Calculated properties

Q: What does r2SCAN give for MgCN2 (magnesium cyanamide) in P6_3/mmc (at 1.5 GPa)?
A: The average volume per atom is 10.6 A^3/atom.

Q: What does r2SCAN give for PtCuGa2 in I-4m2?
A: The average volume per atom is 14.0 A^3/atom.

Q: What does SG4 give for Sn5SiC2 in R3m?
A: The average volume per atom is 21.5 A^3/atom.

Task: estimate the PET-MAD-S 1.6 (machine-learned potential) result for CaSnS2 in P4/mmm.
Answer: average volume per atom 24.1 A^3/atom

Task: estimate the r2SCAN result for SrMgSSe in R3m.
Answer: average volume per atom 23.8 A^3/atom

Measurements on unstrained NiP2 (C2/c) find a volume of 14.50 Å³/atom (diffraction).
Q: What does PBEsol give for monoclinic nickel diphosphide (-1.5% biaxial strain in the (010) plane)?
A: The average volume per atom is 13.9 A^3/atom.

Task: estimate the HSE06 result for ScNiC2 in P4/nmm.
Answer: average volume per atom 10.1 A^3/atom

Q: What does SevenNet-l3i5 (machine-learned potential) give for Ta2WGe6 in C222?
A: The average volume per atom is 16.1 A^3/atom.

Q: What does HSE06 give for NbPd2 in Immm?
A: The average volume per atom is 15.4 A^3/atom.

Task: estimate the PET-MAD-S 1.6 (machine-learned potential) result for Nb2GaC MAX phase in P63/mmc (-1.2% biaxial strain in the (11-20) plane).
Answer: average volume per atom 14.3 A^3/atom

Q: What does r2SCAN give for Li4OBrI in I4mm?
A: The average volume per atom is 16.9 A^3/atom.

Task: estimate the PET-MAD-S 1.6 (machine-learned potential) result for InGaB2As4 in Amm2.
Answer: average volume per atom 19.1 A^3/atom

Task: estimate the PBEsol result for ZrRuFeSn in F-43m (+0.8% uniaxial strain along [110]).
Answer: average volume per atom 15.6 A^3/atom

Task: estimate the HSE06 result for Rh2CdHg3 in Cmmm (-3% uniaxial strain along [010]).
Answer: average volume per atom 17.8 A^3/atom

Q: What does r2SCAN give for Ir4PdAuZn6 in I4/mmm (+2% uniaxial strain along [001])?
A: The average volume per atom is 13.9 A^3/atom.

In the lab, BI3 (P63/m) at ambient pressure shows a volume of 38.48 Å³/atom (diffraction).
Task: estimate the rVV10 result for BI3 (boron triiodide) in P6_3/m (at 6 GPa).
Answer: average volume per atom 28.8 A^3/atom

Q: What does MACE-MPA-0 (machine-learned potential) give for MoSi3C4 in P3m1?
A: The average volume per atom is 11.0 A^3/atom.

Task: estimate the r2SCAN result for V2Mn3Si in R-3m (remark: doubtful).
Answer: average volume per atom 12.9 A^3/atom

As measured, unstrained NbNi3 (I4/mmm) has a volume of 12.14 Å³/atom (diffraction).
Task: estimate the vdW-DF-cx result for gamma''-NbNi3 in I4/mmm (+1% uniaxial strain along [110]).
Answer: average volume per atom 12.0 A^3/atom

Task: estimate the HSEsol result for CaPb2WO6 in C2/m.
Answer: average volume per atom 13.8 A^3/atom

Task: estimate the HSE06 result for Ti2Si3C5 in P3m1.
Answer: average volume per atom 11.3 A^3/atom

Q: What does WC give for ScAlSn in Cmcm?
A: The average volume per atom is 20.8 A^3/atom.

Q: What does r2SCAN give for TiW3 in P4/mmm?
A: The average volume per atom is 15.8 A^3/atom.

Task: estimate the PBEsol result for CuCdSn2Sb4 in I-4.
Answer: average volume per atom 31.5 A^3/atom

Measurements on TaSe2 (P63/mmc) find a volume of 21.75 Å³/atom (diffraction).
Task: estimate the r²SCAN+rVV10 result for 3R-TaSe2 in R3m.
Answer: average volume per atom 22.2 A^3/atom

As measured, unstrained IrO2 (P42/mnm) has a volume of 10.68 Å³/atom (diffraction).
Task: estimate the LDA result for rutile iridium oxide (+1% uniaxial strain along [100]).
Answer: average volume per atom 10.4 A^3/atom

Task: estimate the HSE06 result for CaCuMnGe2 in I-4m2.
Answer: average volume per atom 18.8 A^3/atom

Task: estimate the r²SCAN+SOC result for Ag2Zn3 in R-3m.
Answer: average volume per atom 15.2 A^3/atom

Q: What does vdW-DF3-opt2 give for TaTi2C2N in P3m1?
A: The average volume per atom is 10.3 A^3/atom.

When PbS (Fm-3m) is measured, the volume is 26.15 Å³/atom (diffraction).
Q: What does SCAN+rVV10 give for galena (PbS) in Fm-3m?
A: The average volume per atom is 26.1 A^3/atom.

Q: What does PET-OMAD-S (machine-learned potential) give for Cd5STe2Se2 in P1?
A: The average volume per atom is 29.7 A^3/atom.

Task: estimate the r2SCAN result for LiLa2NbO6 in R3 (remark: doubtful).
Answer: average volume per atom 12.6 A^3/atom